Crystal & Symmetry & Functional & Shear elastic modulus [GPa] & Young's modulus E [GPa] & Transverse contraction ratio & Density ρ [g/cm^3] & Bulk modulus −V(∂P/∂V) [GPa] & Ranganathan–Ostoja-Starzewski anisotropy index & observed \\
\hline
NbW$_2$Mo$_3$ & Cmmm, no. 65 & DFT-r2SCAN & 125 & 324 & 0.30 & 12.9 & 271 & 0.20 & - \\
Ag$_3$Hf$_2$F$_{14}$ & P$\bar{1}$, no. 2 & DFT-r2SCAN & 20.6 & 52.3 & 0.27 & 5.60 & 34.2 & 9.4 & - \\
Magnéli phase V$_6$O$_{11}$ & - & r2SCAN+U & 97.3 & 251 & 0.29 & 4.65 & 197 & 0.33 & - \\
LaZrPd$_6$ & P4/mmm, no. 123 & DFT-r2SCAN & 62.9 & 165 & 0.31 & 10.5 & 145 & 0.06 & - \\
SrCaZnSb$_2$ & Cmc2$_1$, no. 36 & r2SCAN+rVV10 & 27.8 & 68.3 & 0.23 & 4.96 & 40.3 & 0.60 & - \\
Y$_6$CSe$_2$S$_3$ & C2/m, no. 12 & DFT-r2SCAN & 56.0 & 138 & 0.23 & 5.13 & 85.6 & 0.64 & - \\
SrRuRh$_2$Ga$_4$ & R$\bar{3}$m, no. 166 & DFT-r2SCAN & 54.9 & 140 & 0.27 & 7.88 & 96.4 & 0.91 & - \\
Hf$_2$Ir$_3$Al$_9$ & Cmcm, no. 63 & DFT-r2SCAN & 107 & 263 & 0.23 & 8.94 & 163 & 0.02 & - \\
NaSn$_2$Cl$_5$ & Pnnm, no. 58 & r2SCAN+rVV10 & 10.4 & 26.2 & 0.26 & 3.48 & 17.7 & 0.74 & - \\
Sr$_3$Ag$_3$Au$_2$ & Cmcm, no. 63 & DFT-r2SCAN & 17.3 & 45.2 & 0.30 & 7.60 & 37.5 & 0.24 & - \\
NiAl & C2/m & DFT-r2SCAN & 81.6 & 211 & 0.29 & 5.96 & 168 & 1.9 & NiAl (Pm-3m): Poisson's ratio 0.31 (single crystal, aggregate average of measured single-crystal constants); NiAl (B2, Pm-3m): shear modulus 71.5 GPa (298 K), Young's modulus 206 GPa; NiAl (Pm-3m): density 5.9 g/cm³ (298 K), bulk modulus 166 GPa \\
Sr$_2$Fe(CO$_3$)F$_5$ & P2$_1$/c, no. 14 & r2SCAN+U & 25.0 & 65.8 & 0.32 & 3.98 & 58.1 & 1.2 & - \\